Computed values

With HSE06@PBE, we obtain for the B1 sodium fluoride(001) surface (9.3 Å film) a calculated electronic band gap of 7.73 eV. Measurements on bulk NaF (Fm-3m) find a band gap of 11.5 eV.
Calculations on a sheet of alpha-SnO (P4/nmm) (2 layers) with rev-vdW-DF2 yield a calculated electronic band gap of 1.22 eV. As measured, SnO (P4/nmm) has an optical gap of 4.2 eV (nanostructure, 1 layer, electron energy-loss onset).
With HSE, we obtain for Sn2Si3C4Ge (P1) a calculated electronic band gap of 1.44 eV.
With HSE, we obtain for 2H-tungsten disulfide (P6_3/mmc, no. 194) a calculated electronic band gap of 1.57 eV. Measurements on WS2 (P63/mmc) find a band gap of 1.35 eV (indirect, bulk).
Calculations on SnGeSi4O12 (C222, no. 21) with WC yield a calculated electronic band gap of 3.63 eV.
With GGA-PBEsol, we obtain for the (101) surface of Nb4CoSi (P4/mcc) (7.7 Å film) a calculated electronic band gap of 0.00 eV. In experiments on bulk Nb4CoSi (P4/mcc), the band gap is 0 eV (a metal, no gap).
With HSE06@PBE, we obtain for the 3C-silicon carbide(110) surface (13.9 Å film, hydrogen-capped) a calculated electronic band gap of 2.62 eV. In experiments on bulk SiC (β, sphalerite, F-43m), the band gap is 2.3 eV (298 K).
Calculations on the C54 titanium digermanide(001) surface (8.8 Å film) with GGA-PBE yield a calculated electronic band gap of 0.00 eV. In experiments on bulk TiGe2 (Fddd), the band gap is 0 eV (metallic, no gap).
With HSE06@PBE, we obtain for LuInAl2O6 (R3, no. 146) a calculated electronic band gap of 4.78 eV.
With PBE0@PBE, we obtain for Sn3GeSSe7 (Pm, no. 6) (remark: doubtful: the step to a band edge, which was taken from another method's bands, may not hold here) a calculated electronic band gap of 1.29 eV.
Calculations on the Sn2STe(11-20) surface (R-3m, no. 166) (4.3 Å film) with GGA-PBE yield a calculated electronic band gap of 1.11 eV.
With MS2, we obtain for tetragonal SrZrO3 (I4/mcm) a calculated electronic band gap of 3.92 eV.
With LAK, we obtain for ThSiO4 (I41/amd) a calculated electronic band gap of 5.59 eV.
With GGA-PBE, we obtain for In4BrCl3 (Cm, no. 8) a calculated electronic band gap of 1.36 eV.
Calculations on HfTiTe4 (C2/m, no. 12) with PBE+D3(BJ) yield a calculated electronic band gap of 0.00 eV.
With GGA-PBE, we obtain for the face-centered cubic silver(110) surface (11.7 Å film) a calculated electronic band gap of 0.00 eV. As measured, bulk Ag (Fm-3m) has a band gap of 0 eV (a metal, no gap).